crystal & symmetry & case & method & remark & ω$_{max}$(Γ) [cm⁻¹] & measured \\
\hline
GeZrO$_4$ & Cmmm, no. 65 & - & SevenNet-0 (machine-learned potential) & without LO-TO splitting & 750 & GeZrO4 (I41/a): highest zone-centre phonon 802 cm⁻¹ (powder, Raman spectroscopy) \\
SnGeO$_4$ & Cmmm, no. 65 & +1.5% [100] uniaxial strain & GGA-PBE & without LO-TO splitting & 734 & - \\
FeTeSe & Pmn2$_1$, no. 31 & +1.5% axial strain along [010] at fixed cross-section & GGA-PBEsol & without LO-TO splitting & 287 & - \\
B1 cesium iodide & - & -1.5% biaxial strain parallel to (001) & MACE-MPA-0 (machine-learned potential) & without LO-TO splitting & 72 & unstrained CsI (Pm-3m): highest zone-centre phonon 63.7 cm⁻¹ (give or take 1.7) \\
GePbCSn & P3m1 & - & PET-OMat-S (machine-learned potential) & without LO-TO splitting & 535 & - \\
TlGaSSe & P4/mmm, no. 123 & - & GGA-PBE & without LO-TO splitting & 179 & - \\
zinc telluride & - & - & GGA-PBEsol & without LO-TO splitting & 184 & highest zone-centre phonon 176.8 cm⁻¹ (inelastic neutron scattering at room temperature) \\
B4N3P & Cm & +1.5% biaxial strain in the (001) plane & GGA-PBEsol & without LO-TO splitting & 1063 & - \\
ScSbSTe2 & R3m & - & PBE+D3(BJ) & without LO-TO splitting & 257 & - \\
CrPb$_2$O$_5$ & C2/m, no. 12 & - & r²SCAN & without LO-TO splitting & 907 & - \\
HfSi$_4$C$_5$ & P3m1, no. 156 & - & PET-OMat-S (machine-learned potential) & without LO-TO splitting & 885 & - \\
In$_2$GaAlSe$_6$ & R3, no. 146 & - & PBE+D3 & without LO-TO splitting & 264 & - \\
Ge$_2$STe & Pm, no. 6 & +1.6% biaxial strain parallel to (001) & GGA-PBE & without LO-TO splitting & 263 & - \\
InGa2AlSb4 & R3m & - & MACE-MPA-0 (machine-learned potential) & without LO-TO splitting & 280 & - \\
Li$_2$CdTa$_2$O$_7$ & I4/mmm, no. 139 & - & MACE-MPA-0 (machine-learned potential) & without LO-TO splitting & 762 & - \\
MoAl$_2$ & P4/mmm, no. 123 & - & PET-OMat-S (machine-learned potential) & without LO-TO splitting & 379 & - \\
HfSiGe2 & P-4m2 & - & PET-OMat-S (machine-learned potential) & without LO-TO splitting & 336 & - \\
cubic aluminum nitride & F-43m, no. 216 & under 3 GPa & GGA-PBE & without LO-TO splitting & 651 & AlN (F-43m): highest zone-centre phonon 646 cm⁻¹ (film, infrared spectroscopic ellipsometry) \\
rocksalt zirconium nitride & Fm-3m, no. 225 & - & LDA & without LO-TO splitting & 514 & - \\
rhombohedral silver bismuth fluoride AgBiF4 & #166 & in the unit cell of NaBiF4 & LDA & without LO-TO splitting & 432 & - \\
indium antimonide & - & -1% [111] uniaxial strain & PBE+D3 & without LO-TO splitting & 173 & unstrained InSb (zinc blende, F-43m): highest zone-centre phonon 180 cm⁻¹ (Raman spectroscopy) \\
Pb2ZrRuO6 & P4/mmm & - & MACE-MPA-0 (machine-learned potential) & without LO-TO splitting & 694 & - \\
indium arsenate & P3$_1$21, no. 152 & - & MACE-MPA-0 (machine-learned potential) & without LO-TO splitting & 875 & - \\
LaMnZn$_2$ & P4/mmm, no. 123 & - & PET-OMat-S (machine-learned potential) & without LO-TO splitting & 173 & - \\